compound, symmetry, case, method, remark, result, measured
B1 NaH, -, "Sn dopant on a Na site, 1 of 16 replaced", optB88-vdW, -, calculated widest band gap in the vicinity of the Fermi level 2.029 eV; calculated energy gap between occupied and unoccupied states 0.000 eV, -
Au3TaS2Te2, Cmm2, "Mo substituting for Ta, under -0.8% of biaxial strain in the (010) plane (on the ordered crystal's own axes), 1 in 4", r2SCAN, -, calculated widest band gap in the vicinity of the Fermi level 0.860 eV; calculated energy gap between occupied and unoccupied states 0.000 eV, -
layered Li2MnO3, C2/m, -, r2SCAN+rVV10, -, calculated widest band gap in the vicinity of the Fermi level 2.720 eV; calculated energy gap between occupied and unoccupied states 2.720 eV, "optical gap = 2.03 eV (roughly, at an unstated temperature, from the optical absorption edge)"
NaHS, No. 11, "neutral interstitial H, calculated in a cell of 36 atoms", HSE06, -, calculated widest band gap in the vicinity of the Fermi level 1.917 eV; calculated energy gap between occupied and unoccupied states 1.483 eV; net magnetic moment of the simulation cell (spin only) 1 μB; maximum atom-resolved spin moment 0.312 μB, -
B1 ZnO, -, -, WC, -, calculated widest band gap in the vicinity of the Fermi level 0.660 eV; calculated energy gap between occupied and unoccupied states 0.660 eV, ZnO (P63mc): band gap = 3.34 eV
CdZn₂S₃, No. 156, -, PBE, -, calculated widest band gap in the vicinity of the Fermi level 1.398 eV; calculated energy gap between occupied and unoccupied states 1.398 eV, -
ordered Ge₀.₂Si₀.₈, No. 166, -, GFN1-xTB (tight binding), -, calculated widest band gap in the vicinity of the Fermi level 0.496 eV; calculated energy gap between occupied and unoccupied states 0.496 eV, "Ge0.2Si0.8 (alloy, amorphous): optical gap = 1.62 eV (film, hydrogenated (a-Si1-xGex:H), glow discharge)"
InGa₃Al₂P₆, No. 146, "neutral Ga-on-P antisite defect (site 3 of 4), calculated in a cell of 24 atoms", r2SCAN+rVV10, doubtful, calculated widest band gap in the vicinity of the Fermi level 0.998 eV, -
vacancy-ordered double perovskite Rb₂PdCl₆, -, "Ba dopant on a Rb site, 1 of 8 replaced", r2SCAN, -, calculated widest band gap in the vicinity of the Fermi level 1.414 eV; calculated energy gap between occupied and unoccupied states 0.000 eV, -
Hf₂SnS₃Se₃, -, "P dopant on a Se site (site 3 of 3) in a sheet, 1 of 9 replaced", PBE, doubtful, calculated widest band gap in the vicinity of the Fermi level 0.219 eV, -
Sn2S3Se, P3m1, "neutral S vacancy (site 5 of 6), 36-atom cell", revTPSS, -, calculated widest band gap in the vicinity of the Fermi level 0.453 eV; calculated energy gap between occupied and unoccupied states 0.453 eV, -
La3YO6, P3m1, -, HSE06, -, calculated widest band gap in the vicinity of the Fermi level 5.464 eV; calculated energy gap between occupied and unoccupied states 5.464 eV, -
Cd₂Ta₂O₇, No. 227, -, SCAN, -, calculated widest band gap in the vicinity of the Fermi level 2.535 eV; calculated energy gap between occupied and unoccupied states 2.535 eV, band gap = 3.35 eV
ScCu₂InO₄, No. 164, "neutral In vacancy, calculated in a cell of 32 atoms", PBE0, -, calculated widest band gap in the vicinity of the Fermi level 1.791 eV; calculated energy gap between occupied and unoccupied states 0.000 eV; net magnetic moment of the simulation cell (spin only) 3 μB; maximum atom-resolved spin moment 0.299 μB, -
Pb₃CdSe₄, No. 166, "Bi dopant on a Pb site (site 1 of 2), 1 of 12 replaced", PBEsol, -, calculated widest band gap in the vicinity of the Fermi level 0.210 eV; calculated energy gap between occupied and unoccupied states 0.000 eV, -
Sb4S3Te3, P1, "neutral Te vacancy (site 3 of 3), 40-atom cell", PBE0@PBE, -, calculated widest band gap in the vicinity of the Fermi level 1.246 eV; calculated energy gap between occupied and unoccupied states 1.246 eV, -
NaZnP, No. 129, "neutral P vacancy, calculated in a cell of 24 atoms", PBEsol, -, calculated widest band gap in the vicinity of the Fermi level 0.262 eV; calculated energy gap between occupied and unoccupied states 0.000 eV, -
Mg₂Cd₂ZnHgTe₆, No. 5, "In dopant on a Cd site (site 2 of 2), dopant: In, 25%", r2SCAN+rVV10, -, calculated widest band gap in the vicinity of the Fermi level 1.067 eV; calculated energy gap between occupied and unoccupied states 0.000 eV, -
Ga₅AlAs₆, No. 156, -, HSE06@PBE, -, calculated widest band gap in the vicinity of the Fermi level 1.336 eV; calculated energy gap between occupied and unoccupied states 1.336 eV, -
ordered Mg₀.₅Zn₀.₅SnO₃, No. 146, -, HSE06@PBE, -, calculated widest band gap in the vicinity of the Fermi level 3.492 eV; calculated energy gap between occupied and unoccupied states 3.492 eV, -
Sb₂Se₃, No. 62, "neutral Se-on-Sb antisite defect (6-fold site), calculated in a cell of 40 atoms", PBE+D3(BJ), doubtful, calculated widest band gap in the vicinity of the Fermi level 0.380 eV, undoped Sb2Se3 (Pnma): band gap = 1.15 eV
ordered Rb₀.₅K₀.₅NbO₃, No. 38, -, PBEsol, -, calculated widest band gap in the vicinity of the Fermi level 1.544 eV; calculated energy gap between occupied and unoccupied states 1.544 eV, -
MnO, No. 166, "neutral interstitial O, 32-atom simulation cell, +4.5% equibiaxial strain parallel to (0001)", HSEsol, -, calculated widest band gap in the vicinity of the Fermi level 2.342 eV; calculated energy gap between occupied and unoccupied states 2.342 eV; net magnetic moment of the simulation cell (spin only) 0.000 μB; maximum atom-resolved spin moment 4.173 μB, undoped MnO (Fm-3m): band gap = 3.6 eV (298 K)
SnSi13, R3, "neutral Si vacancy (site 1 of 5), 42-atom cell", mBJ, -, calculated widest band gap in the vicinity of the Fermi level 0.297 eV; calculated energy gap between occupied and unoccupied states 0.000 eV, -
LuVS4, I41/amd, "Mo substituting for V, 1 in 6", PBEsol, "doubtful: the moment doesn't fit the electron count, so bands are partly filled on this k-mesh", calculated widest band gap in the vicinity of the Fermi level 0.414 eV; calculated energy gap between occupied and unoccupied states 0.000 eV, -
RbLaS2, R-3m, -, r2SCAN, -, calculated widest band gap in the vicinity of the Fermi level 3.000 eV; calculated energy gap between occupied and unoccupied states 3.000 eV, "RbLaS2 (R-3m): optical gap = 3.84 eV (at room temperature, from photoluminescence excitation spectra, on an Eu-doped single crystal)"
MnHfO₃, No. 161, -, B3LYP, -, calculated widest band gap in the vicinity of the Fermi level 4.594 eV; calculated energy gap between occupied and unoccupied states 4.594 eV; maximum atom-resolved spin moment 4.026 μB, -
NaLiClBr, R3m, "neutral Br vacancy, 28-atom cell", PBE, -, calculated widest band gap in the vicinity of the Fermi level 3.491 eV; calculated energy gap between occupied and unoccupied states 0.246 eV, -
ordered Hf₀.₅Zr₀.₂₅Ti₀.₂₅O₂, No. 82, "neutral O vacancy (4-fold site), calculated in a cell of 24 atoms", HSE06, -, calculated widest band gap in the vicinity of the Fermi level 3.062 eV; calculated energy gap between occupied and unoccupied states 1.579 eV, -
MgCdZnO3, Cm, -, HSE06@PBE, -, calculated widest band gap in the vicinity of the Fermi level 2.328 eV; calculated energy gap between occupied and unoccupied states 2.328 eV, -
GeSi₅, No. 119, -, RPBE, -, calculated widest band gap in the vicinity of the Fermi level 0.612 eV; calculated energy gap between occupied and unoccupied states 0.612 eV, -
SiSe₂, No. 15, "P dopant on a Se site, 1 of 24 replaced", HSE06@PBE, -, calculated widest band gap in the vicinity of the Fermi level 1.228 eV; calculated energy gap between occupied and unoccupied states 1.222 eV; net magnetic moment of the simulation cell (spin only) 1 μB; maximum atom-resolved spin moment 0.247 μB, undoped SiSe2 (phase not stated): band gap = 2.4 eV